β-MnB, under 3 GPa
functional: DFT (PBEsol)
average volume per atom: 8.0 Å³ per atom
lab value: MnB (Pnma) at ambient pressure: volume = 8.59 Å³/atom (300 K, diffraction)

HfMoN2 (P-3m1, trigonal)
functional: DFT (PBEsol)
remark: without LO-TO splitting
highest Γ-point phonon frequency: 578 cm^-1

BaAl2TiO6 (P4/mmm)
functional: DFT (PBE)
computed Eg: 0.40 eV

In4B2P3Sb2As (Cm, monoclinic)
functional: DFT (PBEsol)
near-Fermi-level density of states (DOS, window half-width ≈ 0.4 eV): 0.294 states/eV per atom

Na3Cu5O4 (Cm, monoclinic), (001) plane strained biaxially by -1.6%
functional: mBJ
computed direct band gap: 1.301 eV

Nb2CN (R-3m, rhombohedral)
functional: DFT (r2SCAN)
lowest optical phonon frequency at Γ (imaginary shown as negative): 164.8 cm^-1

Pt2Sn3 (P63/mmc, hexagonal)
functional: DFT (r2SCAN)
remark: doubtful: it includes the strain energy of another functional's geometry
E_form: -0.51 eV atom⁻¹

Pd3As (I-4, tetragonal), (001) plane strained biaxially by -2%
functional: DFT (PBEsol)
near-Fermi-level density of states (DOS, window half-width ≈ 0.4 eV): 0.422 states/eV per atom
ΔE vs. the undeformed cell: 5.547 meV per atom
direction-averaged in-plane stress σip (positive for tension): -3.042 GPa

SrPbCrNbO6 (F-43m)
functional: PBE0
magnetic moment: 0.30 μB per atom

TaWO4 (Cmmm, orthorhombic)
functional: DFT (LDA)
remark: doubtful: it includes the strain energy of another functional's geometry
E_form: -2.58 eV atom⁻¹

WZ InP
functional: DFT (PBEsol)
computed Eg: 0.64 eV
lab value: InP (P63mc): band gap = 1.42 eV (nanostructure, 300 K, photoluminescence)

ScZrRu3Ni3 (P-4m2, tetragonal)
functional: LAK
near-Fermi-level density of states (DOS, window half-width ≈ 0.2 eV): 0.882 states/eV per atom

MgZn4S4Se (R3m)
functional: DFT (PBEsol)
E_form: -0.89 eV atom⁻¹

K2NaFe2F7 (Ccce)
functional: DFT (r2SCAN)
magnetic moment: 0.00 μB per atom

TiTaNbC3 (I4mm, tetragonal), -1% axial strain in the [110] direction
functional: DFT (r2SCAN)
average volume per atom: 10.8 Å³ per atom

beta-MoSi2, ε_biax = +3% in the (0001) plane, all other strains zero
functional: DFT (PBE)
remark: without LO-TO splitting
highest Γ-point phonon frequency: 385 cm^-1
lab value: unstrained MoSi2 (I4/mmm): highest zone-centre phonon = 440 cm⁻¹ (Raman scattering)